Calculated properties

Compound & Symmetry & System & Theory & Result & measured \\
\hline
Cu3AsS4 & Pmn21 & +0.5% biaxial strain in the (100) plane & r²SCAN & unit-cell parameter a 7.345 Å; cell parameter along the b axis 6.439 Å; lattice constant c 6.157 Å; ρ$_{calc}$ 4.491 g/cc; ⟨d$_{NN}$⟩ 2.260 Å; shortest S–neighbor distance in the first coordination shell 2.241 Å & Cu3AsS4 (Pmn21): a = 7.399, b = 6.428, c = 6.145 Å (diffraction, on the paper's own axes); unstrained Cu3AsS4 (enargite, Pmn21): density 4.4 g/cm³ (mineral, specific gravity) \\
Ag3AsO4 & P-43n & - & r²SCAN & unit-cell parameter a 6.139 Å; ρ$_{calc}$ 6.638 g/cc; ⟨d$_{NN}$⟩ 1.953 Å; mean bond length at the As site for 4-fold coordination 1.702 Å & a = 6.12 Å (cubic (H2_1)), density 6.657 g/cm³ \\
Sr2PdCuN & P4/mmm & - & PBEsol & unit-cell parameter a 5.243 Å; lattice constant c 3.658 Å; ρ$_{calc}$ 5.933 g/cc; ⟨d$_{NN}$⟩ 2.419 Å & - \\
Ba$_{2}$LaZrO$_{6}$ & No. 12 & - & r²SCAN & unit-cell parameter a 10.68 Å; cell parameter along the b axis 6.165 Å; lattice constant c 6.242 Å; ρ$_{calc}$ 5.923 g/cc; ⟨d$_{NN}$⟩ 2.244 Å; β angle of the conventional unit cell 124.9 degrees & - \\
lithium oxide & No. 62 & +1% uniaxial deformation along [010] & r²SCAN & unit-cell parameter a 5.050 Å; cell parameter along the b axis 3.121 Å; lattice constant c 5.803 Å; ρ$_{calc}$ 2.170 g/cc; ⟨d$_{NN}$⟩ 1.938 Å; shortest O–neighbor distance in the first coordination shell 1.932 Å & unstrained Li2O (Fm-3m): density 2.013 g/cm³ (given as specific gravity) \\
Mg$_{4}$PdAg$_{2}$ & No. 166 & - & r²SCAN & unit-cell parameter a 4.570 Å; lattice constant c 22.19 Å; ρ$_{calc}$ 5.205 g/cc; ⟨d$_{NN}$⟩ 2.767 Å & - \\
NiGeO$_{3}$ & No. 148 & - & r²SCAN & unit-cell parameter a 4.924 Å; lattice constant c 13.70 Å; ρ$_{calc}$ 6.213 g/cc; ⟨d$_{NN}$⟩ 1.893 Å & - \\
Ba$_{3}$Sb$_{2}$O$_{8}$ & No. 166 & (0001) in-plane biaxial strain of +1.2% & HSE06 & unit-cell parameter a 6.180 Å; lattice constant c 21.14 Å; ρ$_{calc}$ 5.583 g/cc; ⟨d$_{NN}$⟩ 2.038 Å; shortest Sb–neighbor distance in the first coordination shell 1.860 Å; distance from antimony to the furthest atom in its first coordination sphere 1.877 Å & - \\
In3GaSbAs3 & Amm2 & +3.6% biaxial strain in the (100) plane & r²SCAN & unit-cell parameter a 4.244 Å; cell parameter along the b axis 8.944 Å; lattice constant c 12.67 Å; ρ$_{calc}$ 5.251 g/cc; ⟨d$_{NN}$⟩ 2.626 Å; shortest In–neighbor distance in the first coordination shell 2.668 Å & - \\
CdAl4As4S & R3m & +0.75% biaxial strain in the (0001) plane & r²SCAN & unit-cell parameter a 4.058 Å; lattice constant c 49.47 Å; ρ$_{calc}$ 3.899 g/cc; ⟨d$_{NN}$⟩ 2.440 Å; shortest Cd–neighbor distance in the first coordination shell 2.583 Å; distance from cadmium to the furthest atom in its first coordination sphere 2.587 Å & - \\
cesium lead bromide & No. 140 & - & HSE06 & unit-cell parameter a 8.272 Å; lattice constant c 12.07 Å; ρ$_{calc}$ 4.662 g/cc; ⟨d$_{NN}$⟩ 3.158 Å & CsPbBr3 (orthorhombic, Pnma): density 4.87 g/cm³ (300 K) \\
Pb$_{2}$CdSe$_{2}$Te & No. 8 & - & r²SCAN & unit-cell parameter a 7.522 Å; cell parameter along the b axis 4.343 Å; lattice constant c 10.62 Å; ρ$_{calc}$ 7.777 g/cc; ⟨d$_{NN}$⟩ 3.012 Å; mean bond length at the Se site for 6-fold coordination 3.042 Å & - \\
YPtSb & F-43m & -2.25% uniaxial strain along [111] & r²SCAN & unit-cell parameter a 6.565 Å; ρ$_{calc}$ 9.529 g/cc; ⟨d$_{NN}$⟩ 2.799 Å; shortest Y–neighbor distance in the first coordination shell 2.816 Å; distance from yttrium to the furthest atom in its first coordination sphere 2.852 Å; mean ε$_{trans}$ 0.669 % & unstrained YPtSb (MgAgAs type, F-43m): a = 6.538 Å \\
BaMgAg$_{2}$V$_{2}$O$_{8}$ & No. 147 & +0.75% uniaxial deformation along [1$\bar{1}$00] & HSE06 & unit-cell parameter a 5.546 Å; lattice constant c 7.247 Å; ρ$_{calc}$ 5.250 g/cc; ⟨d$_{NN}$⟩ 1.902 Å; shortest V–neighbor distance in the first coordination shell 1.661 Å; distance from vanadium to the furthest atom in its first coordination sphere 1.719 Å & - \\
rubidium dichloroiodide & No. 194 & - & r²SCAN & unit-cell parameter a 5.322 Å; lattice constant c 15.35 Å; ρ$_{calc}$ 2.499 g/cc; ⟨d$_{NN}$⟩ 2.760 Å & - \\
ordered BeS$_{0.5}$Te$_{0.5}$ & No. 122 & (001) in-plane biaxial strain of +3.6% & r²SCAN & unit-cell parameter a 5.456 Å; lattice constant c 10.19 Å; ρ$_{calc}$ 3.892 g/cc; ⟨d$_{NN}$⟩ 2.247 Å; shortest S–neighbor distance in the first coordination shell 2.175 Å; distance from sulfur to the furthest atom in its first coordination sphere 2.175 Å & - \\
Ca$_{2}$Au$_{2}$PSb & No. 156 & external pressure of 1 GPa & r²SCAN & unit-cell parameter a 4.462 Å; lattice constant c 7.953 Å; ρ$_{calc}$ 7.591 g/cc; ⟨d$_{NN}$⟩ 2.778 Å; shortest P–neighbor distance in the first coordination shell 2.579 Å; distance from phosphorus to the furthest atom in its first coordination sphere 2.579 Å & - \\
zinc metasilicate & No. 72 & - & r²SCAN & unit-cell parameter a 9.357 Å; cell parameter along the b axis 10.87 Å; lattice constant c 5.475 Å; ρ$_{calc}$ 3.376 g/cc; ⟨d$_{NN}$⟩ 1.683 Å & ZnSiO3 (ilmenite, R-3): density 5.253 g/cm³ (X-ray density, powder X-ray diffraction) \\
BaSi2 & P4332 & +2% biaxial strain in the (111) plane & HSE06 & unit-cell parameter a 6.790 Å; ρ$_{calc}$ 4.108 g/cc; ⟨d$_{NN}$⟩ 2.769 Å; shortest Si–neighbor distance in the first coordination shell 2.449 Å; distance from silicon to the furthest atom in its first coordination sphere 2.489 Å; out-of-plane strain ε$_{⊥}$ for the (111) orientation -0.757 % & unstrained BaSi2 (SrSi2 type, P4332): a = 6.715 Å; unstrained BaSi2 (orthorhombic BaSi2 type, Pnma): density 3.68 g/cm³ \\
TaNb$_{2}$Mn$_{3}$ & No. 123 & - & r²SCAN & unit-cell parameter a 3.049 Å; lattice constant c 9.145 Å; ρ$_{calc}$ 10.38 g/cc; ⟨d$_{NN}$⟩ 2.640 Å & - \\
Mn$_{2}$CoGa & No. 216 & (111) in-plane biaxial strain of +1.6% & r²SCAN & unit-cell parameter a 5.940 Å; ρ$_{calc}$ 7.562 g/cc; ⟨d$_{NN}$⟩ 2.521 Å; shortest Mn–neighbor distance in the first coordination shell 2.512 Å; distance from manganese to the furthest atom in its first coordination sphere 2.592 Å; out-of-plane strain ε$_{⊥}$ for the (111) orientation -0.838 % & unstrained Mn2CoGa (F-43m): a = 5.877 Å (polycrystal, powder XRD) \\
TaMoAs2 & Imm2 & +2% biaxial strain in the (100) plane & r²SCAN & unit-cell parameter a 3.323 Å; cell parameter along the b axis 3.497 Å; lattice constant c 11.81 Å; ρ$_{calc}$ 10.32 g/cc; ⟨d$_{NN}$⟩ 2.595 Å; shortest As–neighbor distance in the first coordination shell 2.580 Å & - \\
ordered ZnSe$_{0.5}$Te$_{0.5}$ & No. 160 & (0001) in-plane biaxial strain of +3% & r²SCAN & unit-cell parameter a 4.295 Å; lattice constant c 20.06 Å; ρ$_{calc}$ 5.245 g/cc; ⟨d$_{NN}$⟩ 2.530 Å; shortest Te–neighbor distance in the first coordination shell 2.637 Å; distance from tellurium to the furthest atom in its first coordination sphere 2.643 Å & - \\
Zn2GaAl & C2/m & - & r²SCAN & unit-cell parameter a 9.320 Å; cell parameter along the b axis 2.808 Å; ρ$_{calc}$ 6.100 g/cc; ⟨d$_{NN}$⟩ 2.764 Å; β angle of the conventional unit cell 99.74 degrees & - \\
Na$_{2}$AgCl$_{3}$ & No. 71 & (001) in-plane biaxial strain of +1% & HSE06 & unit-cell parameter a 4.041 Å; cell parameter along the b axis 5.686 Å; lattice constant c 11.81 Å; ρ$_{calc}$ 3.184 g/cc; ⟨d$_{NN}$⟩ 2.810 Å; shortest Cl–neighbor distance in the first coordination shell 2.810 Å & - \\
CsTiO6Cl & P312 & -1.2% biaxial strain in the (0001) plane & r²SCAN & unit-cell parameter a 4.839 Å; lattice constant c 6.728 Å; ρ$_{calc}$ 3.800 g/cc; ⟨d$_{NN}$⟩ 1.848 Å; shortest Cl–neighbor distance in the first coordination shell 1.667 Å; distance from chlorine to the furthest atom in its first coordination sphere 1.667 Å & - \\
GeTe2 & Fdd2 & -1.5% biaxial strain in the (001) plane & r²SCAN & unit-cell parameter a 13.37 Å; cell parameter along the b axis 25.56 Å; lattice constant c 7.939 Å; ρ$_{calc}$ 4.814 g/cc; ⟨d$_{NN}$⟩ 2.589 Å; shortest Ge–neighbor distance in the first coordination shell 2.582 Å & - \\
Mg$_{2}$Cd$_{4}$S$_{3}$Se$_{3}$ & No. 156 & external pressure of 4.5 GPa & r²SCAN & unit-cell parameter a 4.108 Å; lattice constant c 20.05 Å; ρ$_{calc}$ 4.711 g/cc; ⟨d$_{NN}$⟩ 2.485 Å; shortest Mg–neighbor distance in the first coordination shell 2.397 Å; distance from magnesium to the furthest atom in its first coordination sphere 2.516 Å & - \\
LaBiRuAlO$_{6}$ & No. 146 & external pressure of 6 GPa & r²SCAN & unit-cell parameter a 5.542 Å; lattice constant c 12.79 Å; ρ$_{calc}$ 8.379 g/cc; ⟨d$_{NN}$⟩ 2.001 Å; dilatation ΔV/V -3.058 % & - \\
La2InSi2 & Immm & - & r²SCAN & unit-cell parameter a 4.437 Å; cell parameter along the b axis 6.112 Å; lattice constant c 9.343 Å; ρ$_{calc}$ 5.881 g/cc; ⟨d$_{NN}$⟩ 2.806 Å & - \\
Ge$_{4}$S$_{2}$SeTe & No. 8 & external pressure of 0.5 GPa & PBEsol & unit-cell parameter a 6.973 Å; cell parameter along the b axis 3.906 Å; lattice constant c 12.90 Å; ρ$_{calc}$ 5.409 g/cc; ⟨d$_{NN}$⟩ 2.580 Å; shortest S–neighbor distance in the first coordination shell 2.498 Å & - \\
AlBN$_{2}$ & No. 6 & - & r2SCAN+rVV10 & unit-cell parameter a 3.122 Å; cell parameter along the b axis 2.782 Å; lattice constant c 4.423 Å; ρ$_{calc}$ 2.904 g/cc; ⟨d$_{NN}$⟩ 1.529 Å; β angle of the conventional unit cell 101.7 degrees & - \\